Simulation summary

| crystal | space group | system | theory | remark | result | observed |
|---|---|---|---|---|---|---|
| C1 Mo1 N1 Ti3 | Imm2, no. 44 | ε = +3% along [010], all other strain components zero | PBE | - | density of states within about 0.2 eV of the Fermi energy 0.478 states/eV per atom; energy relative to the unstrained structure 12.14 meV atom⁻¹; applied uniaxial stress (σ > 0 for tension) 9.614 GPa | - |
| zinc silicate phase II | - | -1.5% (001) biaxial strain | PBE | - | energy relative to the unstrained structure 2.370 meV atom⁻¹; ⟨σ_∥⟩ (tension positive) -1.956 GPa | - |
| B1 Cl1 N2 Ti1 | I-4m2, no. 119 | fixed BZrN₂Cl cell | vdW-DF-cx | - | calculated direct band gap 1.076 eV | - |
| ordered Ba₀.₅Ca₀.₅ZrO₃ | P4/mmm, no. 123 | - | PBE0@PBE | - | calculated bandgap 5.85 eV | - |
| Hf2 O8 Ti1 W1 | Cmm2, no. 35 | - | PBEsol | - | atomic volume 11.6 Å³/atom | - |
| Si3GeO8 | C2 | - | r²SCAN | - | calculated direct band gap 5.346 eV | - |
| indium monotelluride | P6₃/mmc, no. 194 | - | PBE+D3 | - | atomic volume 37.2 Å³/atom | InTe (Fm-3m): volume 29.22 Å³/atom (diffraction) |
| ordered In₀.₂₅Ga₀.₇₅Te₀.₅Se₀.₅ | P3m1, no. 156 | - | PBE+D4 | - | ΔE_f -0.38 eV/atom | - |
| Mn3 Te4 Zn1 | P-3m1, no. 164 | fixed CdMn₃Te₄ cell | PBEsol | - | calculated bandgap 0.00 eV | - |
| cadmium orthotellurate | P2₁/c, no. 14 | -1% (001) biaxial strain | PBEsol | - | energy relative to the unstrained structure 1.632 meV atom⁻¹; ⟨σ_∥⟩ (tension positive) -1.980 GPa | - |
| carbon | - | two-dimensional crystal, biaxial in-plane strain ε = +3% | PET-OMat-S (machine-learned potential) | - | energy relative to the unstrained structure 56.27 meV atom⁻¹; average in-plane stress (tensile positive) 10.60 N/m | - |
| SrInCrO4 | I4mm | - | r²SCAN | not the ground state | ΔE_f -2.24 eV/atom | - |